DFT results

Au7Pt (Fm-3m) / HSE / computed E_gap: 0.00 eV
Ti3NbAl4 (C2, monoclinic) / BEEF-vdW / computed E_gap: 0.00 eV
YPdZnSi2 (I-4m2, tetragonal) / vdW-DF3-opt2 / computed E_gap: 0.00 eV
HfTiCu (I4mm, tetragonal) / HSE / computed E_gap: 0.00 eV
InAlBP3 (Cm, monoclinic), ε = +2.4% along [010], all other strain components zero / HSE / computed E_gap: 1.31 eV
WCoPtNi (P-1, triclinic) / PBEsol+DMFT / computed E_gap: 0.00 eV
NaC2Se2 (C2/m) / HSE / computed E_gap: 1.35 eV
silicon(IV) oxide (SiO2) (Ibam, orthorhombic), at a pressure of 6 GPa / rVV10 / computed E_gap: 4.72 eV; vs measured: SiO2 (phase not stated) at ambient pressure: band gap 8.6 eV
SrCuTeF (P4/nmm, tetragonal), uniaxial strain ε = +1.2% along [100] / HSE / computed E_gap: 2.48 eV
beta-magnesium silver antimonide, biaxially strained by +2.25% in the (100) plane / HSE / computed E_gap: 0.00 eV; vs measured: unstrained MgAgSb (I-4c2): band gap 0.16 eV (estimate from experiment)
Ba2InGa3 (Cm) / GGA-PBEsol / computed E_gap: 0.00 eV
CdSb2 (I4122, tetragonal) / MS2 / computed E_gap: 0.00 eV